Q: What does GGA-PBEsol give for LaH$_3$O$_3$ (P6$_3$, No. 173)?
A: The static permittivity is 16.

Q: What does r²SCAN give for Ru$_4$Pt (P-3m1, No. 164) (-1% biaxial strain in the (0001) plane)?
A: The lattice constant a is 2.689 Å, the lattice constant c is 21.97 Å, the density is 14.47 g/cm³, the mean distance to the nearest neighbour is 2.634 Å, the shortest distance from Pt to its first shell of neighbours is 2.689 Å and the longest distance from Pt to its first shell of neighbours is 2.924 Å.

Q: What does LDA give for titanium(III) nitride (TiN) (+0.8% uniaxial strain along [111])?
A: The density of states within about 0.2 eV of the Fermi level is 0.396 states/eV per atom, the mean Fermi velocity is 7.399 10⁵ m/s, the energy relative to the unstrained cell is 0.832 meV/atom and the uniaxial stress, positive in tension is 3.586 GPa.

Task: estimate the r²SCAN result for manganic oxide (Mn$_2$O$_3$) (R-3c, No. 167) (spins ferromagnetic) (remark: doubtful: it includes the strain energy of another functional's geometry).
Answer: energy of formation -1.9 eV/atom
In the lab, Mn2O3 (cubic, Ia-3) shows a formation enthalpy of -958 kJ/mol, or -1.99 eV/atom (298 K).

Q: What does LDA give for ordered Zr$_{0.5}$Ti$_{0.5}$N (R-3m, No. 166) (-3.6% biaxial strain in the (0001) plane)?
A: The density of states within about 0.2 eV of the Fermi level is 0.338 states/eV per atom, the energy relative to the unstrained cell is 42.85 meV/atom and the mean in-plane stress, positive in tension is -19.17 GPa.

Task: estimate the MACE-MPA-0 (machine-learned potential) result for SnPbO$_3$ (Pm-3m, No. 221).
Answer: volume 15 Å³/atom
Measurements on SnPbO3 (Fd-3m) find a volume of 15.39 Å³/atom (diffraction).

Task: estimate the SevenNet-0 (machine-learned potential) result for P$_2$Pb$_2$O$_7$ (Fd-3m, No. 227).
Answer: volume 12 Å³/atom
Experiment gives P2Pb2O7 (P-1) a volume of 13.86 Å³/atom (diffraction).

Q: What does GGA-PBE give for RuCo$_3$Si$_8$ (Cmmm, No. 65)?
A: The longest distance from Co to its first shell of neighbours is 2.358 Å.

Q: What does GFN1-xTB (tight binding) give for 33R-carborundum?
A: The mean electron mass is 0.58 m_e.
Experimentally, SiC (phase not stated) has an electron mass of 0.6 m_e.

Task: estimate the HSE06@PBE result for Na3SbSe4 (I-43m) (on the lattice of Na3SbS4).
Answer: computed smallest direct gap 1.799 eV

Q: What does MACE-MPA-0+D3(BJ) (machine-learned potential) give for elemental selenium (Se) (P3$_1$21, No. 152) (+2.4% shear strain between [0001] and [11-20]) (remark: doubtful: it relaxed to a cell whose proportions differ from the given one's by over 8%)?
A: The lowest optical phonon at the zone centre (negative if imaginary) is 83.35 cm⁻¹.

Q: What does vdW-DF-cx give for Pd$_4$AuAgSn$_4$ (Pm, No. 6)?
A: The density of states within about 0.2 eV of the Fermi level is 0.337 states/eV per atom.

Q: What does MACE-MPA-0 (machine-learned potential) give for Mg$_3$STe$_2$ (I-4m2, No. 119)?
A: The elastic constant C44 is 19.11 GPa, the Poisson's ratio (Hill average) is 0.344, the longitudinal speed of sound in a polycrystal is 4.354 km/s, the transverse speed of sound in a polycrystal is 2.124 km/s and the elastic Debye temperature is 227.5 K.

Task: estimate the MACE-MPA-0 (machine-learned potential) result for Au$_2$I$_3$ (R-3c, No. 167) (at 8 GPa).
Answer: volume 27 Å³/atom

Q: What does GGA-PBE give for TaW$_2$ (Fmmm, No. 69) (+1.5% biaxial strain in the (001) plane)?
A: The volume is 17 Å³/atom.

Task: estimate the GGA-PBE result for ordered Sc$_{0.5}$Al$_{0.5}$N (P4/mmm, No. 123) (remark: without LO-TO splitting).
Answer: top optical phonon 619 cm-1

Task: estimate the GGA-PBE result for YLuO3 (P3m1) (+3% biaxial strain in the (0001) plane, other dimensions held).
Answer: lowest optical phonon at the zone centre (negative if imaginary) 105.8 cm⁻¹, mean electronic relative permittivity 4.472, long-wavelength refractive index (mean over directions) 2.115 and birefringence (extraordinary less ordinary index) -0.026

Task: estimate the PBE+D3(BJ) result for WMoS$_3$Se (P3m1, No. 156) (-1.5% uniaxial strain along [1-100]).
Answer: mean transverse strain 0.263 %

Q: What does PET-OMat-S (machine-learned potential) give for Pt$_6$FeNi$_7$ (P4/mmm, No. 123)?
A: The lowest optical phonon at the zone centre (negative if imaginary) is 43.67 cm⁻¹.

Q: What does HSE give for Pb2HgH6 (I4/mmm)?
A: The computed band gap is 0.0 eV.

Task: estimate the GGA-PBE result for Ca2TiRuO6 (P4/mmm).
Answer: volume 12 Å³/atom

Task: estimate the GGA-PBE result for InTiO3 (Pm-3m).
Answer: volume 12 Å³/atom

Task: estimate the GGA-PBE result for Hf$_2$ZrSi$_3$N$_8$ (P1, No. 1).
Answer: computed smallest direct gap 2.733 eV

Q: What does GGA-PBE give for niobium(III) nitride (NbN) (Fm-3m, No. 225) (on the lattice of ZrN)?
A: The density of states within about 0.2 eV of the Fermi level is 0.600 states/eV per atom.